Simulation summary

compound	space group	system	method	result	experiment
In₂NAs	R3m	cadmium at the indium position (3-fold site), with 12.5% cadmium and -2% equibiaxial strain parallel to (0001) in the ordered crystal's frame	PBE	lattice constant a 3.847 Å; lattice constant c 20.38 Å; mean distance from the doped site to its 3 nearest neighbours 2.361 Å; change in volume per atom 0.527 %	-
Lu₂Pd₂Pb	P4/mbm	-	r²SCAN	lattice constant a 7.716 Å; lattice constant c 3.595 Å	a = 7.693, c = 3.56 Å (diffraction)
CaNiZnP2	I-4m2	-	PBEsol	lattice constant a 3.850 Å; lattice constant c 10.45 Å	-
full-Heusler Co₂CrSi	-	gallium at the silicon position, 1 out of 8	PBE	lattice constant a 5.645 Å; mean distance from the doped site to its 8 nearest neighbours 2.498 Å; change in volume per atom 0.564 %	-
ordered WSe₁.₅Te₀.₅	P2₁/m	-	PBE+D3(BJ)	lattice constant a 5.758 Å; lattice constant b 3.330 Å; lattice constant c 13.13 Å; density 9.661 g/cm³; mean distance to the nearest neighbour 2.565 Å; β of the conventional cell 90.74 °	-
ordered Sc₀.₈In₀.₂N	R-3m	-	PBEsol	lattice constant a 3.193 Å; lattice constant c 38.78 Å	-
WVS3Se	P3m1	-	PBE+D3(BJ)	lattice constant a 3.177 Å; lattice constant c 12.11 Å	-
Pt₅AgCu₃Al₃	P2/m	-	PBEsol	lattice constant a 5.573 Å; lattice constant b 3.563 Å; lattice constant c 8.745 Å; β of the conventional cell 107.4 °	-